We ran HSE on Sr2Zn3O5 (space group Immm) and found that its average volume per atom is 13.0 Å^3/atom.

When barium orthogermanate (Ba2GeO4) (space group Ama2) is calculated with r²SCAN, the average volume per atom is 17.9 Å^3/atom.

Measurements on Mg2NF (I41/amd) find a volume of 11.00 Å³/atom (diffraction). When Mg2NF (space group Fd-3m) is calculated with r²SCAN, the average volume per atom is 10.9 Å^3/atom.

When Cu4Si (space group I4/m) is calculated with r²SCAN, the average volume per atom is 11.6 Å^3/atom.

When VCoSi (Pnma) is measured, the volume is 12.23 Å³/atom (293 K, diffraction). When VCoSi (space group R-3m) is calculated with GGA-PBEsol, the average volume per atom is 13.2 Å^3/atom.

When W2Co (space group I4/mcm) is calculated with EAM (force field), the average volume per atom is 14.5 Å^3/atom.

When Ti2Ru6B (space group Fm-3m) is calculated with PET-MAD-S 1.6 (machine-learned potential), the average volume per atom is 13.5 Å^3/atom.

When Hf4Ru (space group P-1) is calculated with GGA-PBEsol, the average volume per atom is 19.4 Å^3/atom.

We ran r²SCAN on BaSnS3 (space group Pnma) and found that its average volume per atom is 24.9 Å^3/atom.

We ran r2SCAN+rVV10 on Sc2ZnAl3 (space group P6_3/mmc) and found that its average volume per atom is 17.5 Å^3/atom.

When ScInGaAlAs4 (space group Pm) is calculated with DFT-LDA, the average volume per atom is 24.7 Å^3/atom.

We ran TM on germanium nitride (Ge3N4) (space group I-43d) and found that its average volume per atom is 11.2 Å^3/atom.

When Cu4Ge2S2TeSe3 (space group P1) is calculated with GGA-PBEsol, the average volume per atom is 21.0 Å^3/atom.

We ran r²SCAN on GdSbO4 (space group P2/c) and found that its average volume per atom is 12.9 Å^3/atom.

We ran GGA-PBEsol on LaCdGa2Al4 (space group P4/mmm) and found that its average volume per atom is 20.2 Å^3/atom.

When Ru2Ni3Cu2 (space group R3m) is calculated with r²SCAN (remark: doubtful), the average volume per atom is 11.9 Å^3/atom.

Experiment gives TaNO (C2/m) a volume of 13.51 Å³/atom (diffraction). When TaNO (space group C2/m) is calculated with MACE-MPA-0 (machine-learned potential), the average volume per atom is 13.9 Å^3/atom.

We ran vdW-DF2 on V10CuAu (space group C2/m) and found that its average volume per atom is 14.4 Å^3/atom.

We ran r²SCAN on Ba2NiF6 (space group P-3m1) and found that its average volume per atom is 14.3 Å^3/atom.

We ran PET-OMAD-S (machine-learned potential) on Pb3Hg3SeTe4S (space group Cm) and found that its average volume per atom is 32.8 Å^3/atom.

When Rh2Pt (space group P-3m1) is calculated with GGA-PBEsol, the average volume per atom is 14.0 Å^3/atom.

We ran GGA-PBEsol on MgCeCu2 (space group P6_3/mmc) and found that its average volume per atom is 18.6 Å^3/atom.

We ran MACE-MPA-0+D3(BJ) (machine-learned potential) on CdZnSeTe (space group Cm) and found that its average volume per atom is 28.8 Å^3/atom.

When Sr3CaZn4O8 (space group Pm) is calculated with r²SCAN, the average volume per atom is 13.4 Å^3/atom.

In experiments on SrRh2B2 (Fddd), the volume is 15.02 Å³/atom (diffraction). We ran r2SCAN+D3(BJ)-ATM on SrRh2B2 (space group Fddd) and found that its average volume per atom is 15.0 Å^3/atom.

When ZrCoGa (space group P-62m) is calculated with PET-MAD-S 1.6 (machine-learned potential), the average volume per atom is 15.4 Å^3/atom.

We ran SevenNet-l3i5 (machine-learned potential) on Nb2TiVO8 (space group Cmmm) and found that its average volume per atom is 11.6 Å^3/atom.

We ran r²SCAN on Ca2InGaP2 (space group P4mm) and found that its average volume per atom is 24.6 Å^3/atom.

When Ti3Mo (space group Fm-3m) is calculated with AM05 (remark: doubtful), the average volume per atom is 15.8 Å^3/atom.

We ran PET-OMAD-S (machine-learned potential) on Ta3VW4 (space group P4/mmm) and found that its average volume per atom is 16.0 Å^3/atom.

When Ta4Mn6NiAu (space group P-3m1) is calculated with r²SCAN, the average volume per atom is 13.3 Å^3/atom.

When Al3GaP2As2 (space group P-1) is calculated with HSE, the average volume per atom is 22.3 Å^3/atom.